wurtzite InP (P63mc) (+2% uniaxial strain along [0001]) was studied in WC, where its calculated minimum direct band gap equals 0.360 eV. Measurements on InP (P63mc) find a band gap of 1.42 eV (nanostructure, 300 K, photoluminescence).
Within PET-MAD-S 1.6 (machine-learned potential), C₂GeTi₄Zn (P6̄m2) is found to have an incompressibility of 140 GPa.
LaScAl2O6 (I-42m) was studied in SevenNet-l3i5 (machine-learned potential), where its ΔE_f equals -3.18 eV atom⁻¹.
Within PBE, BF₁₀PPb (P6̄2m) is found to have a ΔE_f of -2.65 eV atom⁻¹.
monoclinic BaBiO₃ (C2/m) (uniaxial [010] strain of -1%) was studied in r²SCAN, where its atomic volume equals 16.5 Å³/atom. Experiment gives unstrained BaBiO3 (C2/m) a volume of 16.35 Å³/atom (diffraction).
A sheet of HfSn3S8 (+2% biaxial strain in its plane) was studied in r²SCAN, where its conduction band minimum below the vacuum level equals 5.90 eV.
Within PET-MAD-S 1.6+D3(BJ) (machine-learned potential), B1 MgO is found to have an atomic volume of 9.1 Å³/atom. As measured, it has a volume of 9.35 Å³/atom (300 K, diffraction).
Within HSE06+D3(BJ)-ATM, F₃La (Pnma) (uniaxial [100] strain of +0.5%) is found to have a calculated minimum direct band gap of 9.631 eV. As measured, unstrained F3La (P-3c1) has a band gap of 10.0 eV (approximate).
ordered Hf₀.₅Zr₀.₅Mo₂ (F4̄3m) (at 15 gigapascals) was studied in PBEsol, where its unit cell dimension a equals 7.355 Å, its mass density equals 10.91 g/cc, its average distance from each atom to its closest neighbor equals 2.750 Å, its d_min(Zr–first shell) equals 3.049 Å, its distance from zirconium to the furthest atom in its first coordination sphere equals 3.185 Å and its volume strain ε_V equals -6.216 %.
Within PBEsol, ordered Ge₀.₇₅Sn₀.₂₅ (P4̄m2) is found to have an elastic stiffness c33 of 94.55 GPa, an elastic stiffness c44 of 45.71 GPa, a polycrystalline Poisson's ratio ν (Hill average) of 0.241, a Vickers hardness (empirical model) of 5.554 GPa, an aggregate compressional wave velocity V_P of 4.450 km s⁻¹ and a polycrystalline shear wave velocity of 2.599 km s⁻¹.
Within optB88-vdW, ordered MoS₁.₇₅Se₀.₂₅ (P3m1) (at 4 gigapascals) is found to have a calculated minimum direct band gap of 1.367 eV.
trigonal Se (P3221) (-1% biaxial strain in the (0001) plane) was studied in PBE+D3(BJ), where its atomic volume equals 24.1 Å³/atom. Experimentally, unstrained Se (P3221) has a volume of 27.10 Å³/atom (diffraction).
Within PBEsol, FeMnNi₃Pd₃ (Pmm2) (uniaxial [001] strain of +2.4%) is found to have an atomic volume of 12.6 Å³/atom.
AgGaSSe (I2₁2₁2₁) ((001) biaxial strain, ε = -1%) was studied in r²SCAN, where its effective mass of electrons equals 0.14 mₑ.
Within PBEsol, Ag₂HgI₄ (I4̄) is found to have an atomic volume of 35.9 Å³/atom. In the lab, it shows a volume of 36.01 Å³/atom (diffraction).
Within PBE, Ge₂O₈SiSn (Pmmm) is found to have a ΔE_f of -1.78 eV atom⁻¹.
CrH2 (I4/mmm) was studied in PBE, where its unit cell dimension a equals 2.898 Å, its unit cell dimension c equals 4.228 Å, its mass density equals 5.051 g/cc and its average distance from each atom to its closest neighbor equals 1.794 Å.
Within r²SCAN, Sn2CdHgTe4 (Cm) (remark: doubtful: it includes the strain energy of another functional's geometry) is found to have a ΔE_f of -0.23 eV atom⁻¹.
B₄Cr₃LuO₁₂ (R32) was studied in PBE+U, where its net magnetization equals 0.45 μB per atom.
Within PET-OMAD-S (machine-learned potential), InB2AlN4 (P3m1) is found to have an elastic stiffness c44 of 102.0 GPa.
Within LDA, HfPtS₂Se₂ (Pm) (under +1.5% shear between [010] and [100]) is found to have a calculated band gap E_g of 0.30 eV.
Within PBEsol, N₃TaW₂ (P6̄m2) ((0001) biaxial strain, ε = +1%) is found to have a mean density of states in a window of roughly ±0.2 eV centred on E_F of 0.426 states/eV per atom.
Within rSCAN, Fe₅O₈Zn (F4̄3m) (remark: doubtful: it includes the strain energy of another functional's geometry) is found to have a ΔE_f of -1.62 eV atom⁻¹.
Within r²SCAN, Sc3YAl2N6 (C2/m) (remark: doubtful: it includes the strain energy of another functional's geometry) is found to have a ΔE_f of -1.72 eV atom⁻¹.